First-principles data

CoPtCu<sub>3</sub>Al<sub>3</sub> (P4mm) by PBEsol -> net spin moment 0.1 μ_B/atom
Rb<sub>2</sub>CdGeTe<sub>4</sub> (I-42m) by PBEsol -> ΔE<sub>f</sub> -0.6 eV/atom
Sc<sub>2</sub>Ni<sub>3</sub> (Cmce) by HSE06 -> density of states within about 0.2 eV of the Fermi energy 0.450 states/eV per atom, G<sub>Hill</sub> 32.39 GPa, Young's modulus (Voigt–Reuss–Hill average) 89.46 GPa, Poisson's ratio ν<sub>H</sub> in the Hill approximation 0.381, longitudinal wave speed c<sub>L</sub> in a polycrystal 5.343 km/s, aggregate shear-wave velocity V<sub>S</sub> 2.344 km/s
Nb2V2Pt (Cm) by r2SCAN -> density of states within about 0.4 eV of the Fermi energy 1.086 states/eV per atom, ΔE vs. P2/m order -18.56 meV/atom
Bi<sub>6</sub>In<sub>2</sub>N (Fm-3m) by MACE-MPA-0 (machine-learned potential) -> longitudinal wave speed c<sub>L</sub> in a polycrystal 2.546 km/s, aggregate shear-wave velocity V<sub>S</sub> 0.679 km/s, θ<sub>D</sub> from the mean sound velocity 75.71 K
Zn<sub>5</sub>CdSiO<sub>8</sub> (Immm) by PBEsol -> computed smallest valence-to-conduction band gap at the same k-point 0.656 eV
Nd2ScNO3 (I4mm) by HSE06 -> computed bandgap energy 2.6 eV
Sr<sub>2</sub>LuInTe<sub>4</sub> (P2/m), P = 2 GPa by PET-MAD-S 1.6 (machine-learned potential) -> average volume per atom 33 Å³/atom
V<sub>6</sub>WFe (Amm2), +1% (001) biaxial strain by PBEsol -> average volume per atom 13 Å³/atom
NaLaTi<sub>2</sub>O<sub>6</sub> (sodium lanthanum titanate) (P4/mmm), +2% (100) biaxial strain by r2SCAN (remark: doubtful) -> hole conductivity effective mass (directional harmonic mean) 1.224 mₑ
ordered K<sub>0.25</sub>Rb<sub>0.75</sub>LiTe (I4mm), -1.5% (001) biaxial strain by WC (remark: doubtful) -> hole conductivity effective mass (directional harmonic mean) 0.737 mₑ
CO<sub>2</sub> (carbon dioxide) (Pbcn) by vdW-DF3-opt2 -> average volume per atom 14 Å³/atom [observed: CO2 (Pa-3): volume 14.82 Å³/atom (150 K, diffraction)]
ordered In<sub>0.5</sub>Al<sub>0.5</sub>P<sub>0.5</sub>Sb<sub>0.5</sub> (P-4m2) by mBEEF -> hole conductivity effective mass (directional harmonic mean) 0.190 mₑ
Rb<sub>2</sub>SnH<sub>5</sub>F (I4mm), +2.25% uniaxial deformation along [100] by PBEsol -> average volume per atom 17 Å³/atom
FeIrNi<sub>6</sub> (P4/mmm) by r2SCAN (remark: doubtful; without LO-TO splitting) -> highest-frequency Γ mode without LO–TO splitting 268 cm^-1
TiCoSi (P-62m), under +0.75% shear between [11-20] and [0001] by r2SCAN -> mean nearest-neighbour distance 2.396 Å, minimum distance from Co to its nearest neighbors 2.312 Å, distance from Co to its farthest first-shell neighbor 2.934 Å
Mo<sub>3</sub>Ir (P3m1), cell parameters taken from Ru<sub>3</sub>Ir by PBEsol -> mean nearest-neighbour distance 2.631 Å, mean Mo-site bond distance (CN = 12) 2.677 Å
Hf<sub>2</sub>IrSi<sub>2</sub> (P4/mbm), under +3% shear between [100] and [001] by MS-B86bl -> density of states within about 0.2 eV of the Fermi energy 0.402 states/eV per atom
ordered Sr<sub>2</sub>Zn<sub>0.5</sub>Cd<sub>0.5</sub>Sn<sub>2</sub>OS<sub>6</sub> (P-4) by PBEsol -> average volume per atom 25 Å³/atom
Bi3SbV4O16 (P2), +1.6% biaxial strain in the (100) plane by HSE06 -> computed smallest valence-to-conduction band gap at the same k-point 3.062 eV
wolframite-type nickel(II) molybdate, -3% (001) biaxial strain by PBEsol+U -> computed bandgap energy 2.0 eV [observed: unstrained NiMoO4 (P2/c): band gap 1.7 eV (polycrystal, 295 K, optical reflectance edge)]
Ga<sub>3</sub>Al<sub>5</sub>N<sub>7</sub>Sb (P3m1) by r2SCAN -> density of states within about 0.4 eV of the Fermi energy 0.070 states/eV per atom
D024 TiPt3 (P63/mmc), -1% biaxial strain in the (0001) plane by PET-OMAD-S (machine-learned potential) -> strain energy E<sub>s</sub> 4.357 meV/atom, average in-plane stress (σ<sub>xx</sub> + σ<sub>yy</sub>)/2 (tensile > 0) -4.780 GPa
Fe<sub>3</sub>Ni (P2/m) by PBEsol -> average volume per atom 11 Å³/atom
Fe<sub>3</sub>CoPtNi<sub>7</sub> (Pmm2) by r2SCAN -> ΔE<sub>f</sub> -0.2 eV/atom
TiCuNi<sub>3</sub>Al (Amm2) by MACE-MPA-0 (machine-learned potential) -> bulk modulus 159 GPa
C<sub>4</sub>H<sub>4</sub>O<sub>2</sub> (P2<sub>1</sub>) by rVV10 -> electron effective mass 1.85 mₑ
W<sub>2</sub>MoCo<sub>3</sub> (Pmm2), -2.4% (010) biaxial strain by HSE06 -> strain energy E<sub>s</sub> 17.12 meV/atom, average in-plane stress (σ<sub>xx</sub> + σ<sub>yy</sub>)/2 (tensile > 0) -8.864 GPa
ordered MgSe<sub>0.125</sub>Te<sub>0.875</sub> (Pmm2) by r2SCAN -> aggregate shear-wave velocity V<sub>S</sub> 1.951 km/s, θ<sub>D</sub> from the mean sound velocity 203.7 K
Ca<sub>2</sub>ZrO<sub>2</sub>Se<sub>2</sub> (I4/mmm) by SevenNet-0 (machine-learned potential) -> lowest Γ-point phonon frequency excluding acoustic modes (imaginary reported as negative) -66.55 cm^-1
AgSn<sub>4</sub> (Ccce) by HSE06 -> computed bandgap energy 0.0 eV
Ti2CoNiGe2 (Pmc21) by mBEEF -> computed bandgap energy 0.0 eV